First-principles data

compound, symmetry, case, theory, calculated minimum direct band gap [eV], measured
ordered Ge0.5Si0.5O2, "I41md, No. 109", +3% biaxial strain in the (001) plane, r2SCAN, 3.712, -
cristobalite-type germanium dioxide, "P41212, No. 92", -2.4% uniaxial strain along [110], B3PW91, 5.574, "unstrained GeO2 (rutile, P42/mnm): band gap 4.68 eV (10 K, optical absorption)"